{"compound": "Ba2MgF6", "space_group": "No. 139", "method": "an estimate of Ce³⁺'s light (r2SCAN+U ΔSCF and a learned potential's force constants)", "estimated Stokes shift of the Ce³⁺ emission [eV]": 0.58, "estimated FWHM of each of the two Ce³⁺ emission bands at 300 K [meV]": 300}
{"compound": "Sr-gehlenite (Sr2Al2SiO7)", "space_group": "No. 35", "method": "an estimate of Ce³⁺'s light (r2SCAN+U ΔSCF and a learned potential's force constants)", "estimated Stokes shift of the Ce³⁺ emission [eV]": 0.16, "estimated FWHM of each of the two Ce³⁺ emission bands at 300 K [meV]": 167}
{"compound": "BaSi2O2N2", "space_group": "Pbcn", "method": "an estimate of Ce³⁺'s light (PBEsol ΔSCF and a learned potential's force constants)", "estimated Stokes shift of the Ce³⁺ emission [eV]": 0.16, "estimated FWHM of each of the two Ce³⁺ emission bands at 300 K [meV]": 161}
{"compound": "La2Zr2O7", "space_group": "Fd-3m", "method": "an estimate of Ce³⁺'s light (r2SCAN+U ΔSCF and a learned potential's force constants)", "estimated Stokes shift of the Ce³⁺ emission [eV]": 0.14, "estimated FWHM of each of the two Ce³⁺ emission bands at 300 K [meV]": 154}